- Pb₉SeTe₂ [C2/m]: DFT (PBEsol) (remark: doubtful: it relaxed to a cell whose proportions differ from the given one's by over 8%) lowest optical phonon at the zone centre (negative if imaginary) -29.12 cm⁻¹
- AlGaPoSe₄ [I4̄]: PET-MAD-S 1.6 (machine-learned potential) elastic constant C44 18.78 GPa, Poisson's ratio (Hill average) 0.160, longitudinal speed of sound in a polycrystal 3.003 km/s, transverse speed of sound in a polycrystal 1.911 km/s, elastic Debye temperature 207.2 K
- CNTaV [P31m]: DFT (LDA) density of states within about 0.4 eV of the Fermi level 0.461 states/eV per atom
- Cs2KAu3Br6 [C2/m]: hybrid DFT (HSE06) volume 53.7 Å³/atom
- BiCsF₆Rb₂ [R3], +1% biaxial strain in the (0001) plane: hybrid DFT (HSE06) volume 24.3 Å³/atom
- AgInO₈Te₂ [C2/m], -1.5% biaxial strain in the (001) plane: r²SCANh computed smallest direct gap 1.451 eV, energy relative to the unstrained cell 1.786 meV/atom, mean in-plane stress, positive in tension -1.030 GPa
- Rh [P6₃/mmc], +1% biaxial strain in the (0001) plane: DFT (r2SCAN) resistivity times mean free path, ρλ (in the basal plane) 4.345 10⁻¹⁶ Ω m², resistivity times mean free path, ρλ (along c) 3.554 10⁻¹⁶ Ω m², energy relative to the unstrained cell 4.978 meV/atom, mean in-plane stress, positive in tension 5.309 GPa
- GaLiSTe [Cc]: DFT (r2SCAN) (remark: without LO-TO splitting) highest zone-center phonon 367 cm-1
- Ag₂AuZr [Pmm2]: PET-MAD-S 1.6 (machine-learned potential) (remark: doubtful: it relaxed to a cell whose proportions differ from the given one's by over 8%) lowest optical phonon at the zone centre (negative if imaginary) 74.25 cm⁻¹
- PbSe₂Sn₃Te₂ [Cmmm]: revTPSS formation energy -0.39 eV/atom
- ordered Cd₀.₅Hg₀.₂₅Zn₀.₂₅S [P4̄m2]: PET-MAD-S 1.6 (machine-learned potential) bulk modulus 62 GPa
- Pd₃Zr [Pm3̄m]: revTPSS formation energy -0.82 eV/atom [expt.: Pd3Zr (P63/mmc): formation enthalpy = -338 kJ/mol]
- CrIrRu₅Ti [Amm2], at 4 GPa: DFT (PBEsol) volume 13.3 Å³/atom
- WC-type SeZr [P6̄m2]: AM05 volume 19.4 Å³/atom
- Ta3TiN2 [P3m1]: optPBE-vdW density of states within about 0.2 eV of the Fermi level 0.443 states/eV per atom
- Li3ErBi2 [P-3m1]: PET-OMat-S (machine-learned potential) elastic constant C44 26.37 GPa, Poisson's ratio (Hill average) 0.232, longitudinal speed of sound in a polycrystal 3.090 km/s, transverse speed of sound in a polycrystal 1.826 km/s, elastic Debye temperature 212.8 K
- Ni₁₀SbSn [C2/m]: optB86b-vdW density of states within about 0.4 eV of the Fermi level 1.379 states/eV per atom
- Ge₃LaRh [I4mm]: DFT (PBEsol) formation energy -0.82 eV/atom
- CoSi [Immm]: WC density of states within about 0.2 eV of the Fermi level 0.550 states/eV per atom, mean Fermi velocity 3.044 10⁵ m/s
- AlIn₂PSb₂ [Cm]: DFT (PBEsol) transverse speed of sound in a polycrystal 2.310 km/s, elastic Debye temperature 248.7 K
- ordered Mg₁.₅Cd₀.₅Rh₂Ge [Cm]: PET-OMat-S (machine-learned potential) bulk modulus 97 GPa
- AlB2-type ScZn₂, -1% biaxial strain in the (0001) plane: DFT (r2SCAN) volume 16.9 Å³/atom
- CZnZr₂ [P6₃/mmc]: SevenNet-0 (machine-learned potential) lowest optical phonon at the zone centre (negative if imaginary) 46.21 cm⁻¹
- GaIn₂Lu₂N₅ [R3̄m]: optB88-vdW formation energy -0.79 eV/atom